{"compound": "antifluorite Li2Te", "space_group": "Fm-3m", "system": "at 1.5 GPa", "method": "PBE", "cell volume per atom [Å^3/atom]": 22, "observed": "Li2Te (Fm-3m) at ambient pressure: volume 22.93 Å³/atom (diffraction)"}
{"compound": "ordered Cd0.5Zn0.5S0.5Se0.5", "space_group": "P3m1", "method": "PBE+D3", "cell volume per atom [Å^3/atom]": 24}
{"compound": "IrNi3Ge2Si2", "space_group": "Pm", "system": "under biaxial strain of +3% in the (100) plane", "method": "PET-OMat-S (machine-learned potential)", "cell volume per atom [Å^3/atom]": 14}
{"compound": "ordered In0.5Ga1.5NAs", "space_group": "Pm", "system": "uniaxial strain ε = +0.5% along [010]", "method": "PBE", "cell volume per atom [Å^3/atom]": 19}
{"compound": "Zr5Te2Se2", "space_group": "C2/m", "system": "under biaxial strain of +1% in the (100) plane", "method": "PBE", "cell volume per atom [Å^3/atom]": 24}
{"compound": "InBP2", "space_group": "P3m1", "system": "uniaxial strain ε = +2% along [0001]", "method": "revPBE", "cell volume per atom [Å^3/atom]": 19}
{"compound": "MoReSe4", "space_group": "P-6m2", "system": "P = 1.5 GPa", "method": "PBE+D3(BJ)", "cell volume per atom [Å^3/atom]": 19}
{"compound": "ordered Si0.125Ge0.875", "space_group": "Pmm2", "system": "under biaxial strain of +0.5% in the (001) plane", "method": "LDA", "cell volume per atom [Å^3/atom]": 22}
{"compound": "spinel cobalt ferrite", "space_group": "Fd-3m", "method": "PBE+U", "cell volume per atom [Å^3/atom]": 11}
{"compound": "Ti3Co3GeSi2", "space_group": "P-62m", "system": "+2% uniaxial strain along [1-100]", "method": "PBE", "cell volume per atom [Å^3/atom]": 13}
{"compound": "HfPt3Si4", "space_group": "Pm", "system": "+0.8% uniaxial strain along [100]", "method": "r2SCAN", "cell volume per atom [Å^3/atom]": 16}
{"compound": "In2AlP3", "space_group": "P3m1", "method": "r2SCAN+rVV10", "cell volume per atom [Å^3/atom]": 24}
{"compound": "GaAlNAs", "space_group": "Pmm2", "method": "PBEsol", "cell volume per atom [Å^3/atom]": 16}
{"compound": "RbCu2CoO3", "space_group": "Pnma", "method": "PBE+U", "cell volume per atom [Å^3/atom]": 20}
{"compound": "ordered Bi2S0.5Se0.5Te2", "space_group": "C2/m", "system": "P = 6 GPa", "method": "PBE+D3(BJ)", "cell volume per atom [Å^3/atom]": 28}
{"compound": "HfTaN2", "space_group": "P-6m2", "method": "PET-OMat-S (machine-learned potential)", "cell volume per atom [Å^3/atom]": 11}
{"compound": "Sr2Bi2Se5", "space_group": "P-3m1", "method": "LDA", "cell volume per atom [Å^3/atom]": 28}
{"compound": "Ca6N2PSb", "space_group": "P4/mmm", "method": "PBEsol", "cell volume per atom [Å^3/atom]": 21}
{"compound": "ordered W0.5Mo0.5S0.5Se1.5", "space_group": "Cm", "system": "under biaxial strain of -1.6% in the (100) plane", "method": "PBE+D3(BJ)", "cell volume per atom [Å^3/atom]": 19}
{"compound": "SnGeSi2O8", "space_group": "Immm", "system": "+1% uniaxial strain along [100]", "method": "r2SCAN", "cell volume per atom [Å^3/atom]": 9}
{"compound": "Sr2Hg4TlIn", "space_group": "R-3m", "system": "uniaxial strain ε = -3.6% along [0001]", "method": "PBEsol", "cell volume per atom [Å^3/atom]": 26}
{"compound": "BaSrCuO3", "space_group": "Imm2", "system": "under biaxial strain of -2.25% in the (001) plane", "method": "PBEsol", "cell volume per atom [Å^3/atom]": 15}
{"compound": "A7 antimony", "method": "PBEsol", "cell volume per atom [Å^3/atom]": 30, "observed": "volume 30.21 Å³/atom (299 K, diffraction)"}
{"compound": "Ti2SSe2Te", "space_group": "P3m1", "system": "-1.5% biaxial strain in the (0001) plane", "method": "rev-vdW-DF2", "cell volume per atom [Å^3/atom]": 22}